Computed values

CaY2O4 (space group Fd-3m) / HSE06 hybrid DFT / theoretical minimum vertical gap between the valence and conduction bands: 5.93 eV / theoretical electronic band gap E_g with SOC included: 5.81 eV
Co13Ir2 (space group No. 2) / r2SCAN meta-GGA / elongation of the equilibrium crystal shape: 1.01 / Wulff shape flatness: 1.01 / area-weighted mean surface energy from the Wulff construction: 2.41 J m-2 / formation energy of a 5 nm nanoparticle: 0.243 eV per atom / Wadell sphericity of the Wulff polyhedron: 0.93
(310)-oriented spinel nickel germanate surface / r2SCAN meta-GGA / surface energy σ: 1.82 J m-2
W5N6 (space group No. 193), N interstitial / r2SCAN meta-GGA / binding energy E_b of one inserted N atom: -2.53 eV / lattice volume expansion due to a single nitrogen interstitial: 10.1 Å^3 / change in total magnetization of the cell upon insertion of one N atom: 0.00 μB
Zr40In10N20S (space group No. 8), NM calculation / r2SCAN meta-GGA / volume per atom: 16.6 Å³ per atom
Nd2Bi (space group No. 139) / r²SCAN+rVV10 / volume per atom: 31.8 Å³ per atom
(110)-oriented half-Heusler NiZnSb surface, NM calculation / r2SCAN meta-GGA / surface energy σ: 1.05 J m-2
Gd3NbO7 (space group No. 63) / r2SCAN meta-GGA / crystal density: 7.48 g/cm³ / E_hull (compound itself excluded from the hull): -5 meV per atom / cohesive energy of the solid: 7.03 eV per atom
NaCl-type yttrium monoselenide / r2SCAN meta-GGA / modulus of rigidity: 35 GPa / tensile modulus: 93 GPa
CoGa11Se30 (space group No. 1) / r²SCAN+rVV10 / formation energy per atom: -0.43 eV per atom
cubic thallium sesquioxide, NM calculation / r2SCAN meta-GGA / volume per atom: 14.9 Å³ per atom; vs expt.: Tl2O3 (Ia-3): volume 14.61 Å³/atom (diffraction)
KZn4P3 (space group No. 166) / r2SCAN meta-GGA / formation energy per atom: -0.41 eV per atom
Cu16Fe8SnSi7Se32 (space group C2) / r2SCAN meta-GGA / maximum magnetic moment on an individual atom: 3.29 μB / magnetic polarization J: 0.00 T / magnetic energy difference ΔE = E_other − E_FM (lowest-energy other order): -16 meV per magnetic atom
(011)-oriented RuRh surface (space group No. 51) / r2SCAN meta-GGA / surface energy σ: 2.75 J m-2
KCu3Te2 (space group No. 12) / HSE06 hybrid DFT / theoretical minimum vertical gap between the valence and conduction bands: 1.36 eV / theoretical electronic band gap E_g with SOC included: 1.27 eV
(310)-oriented Pt5B2 surface (space group No. 15) / r²SCAN+rVV10 / surface energy σ: 1.93 J m-2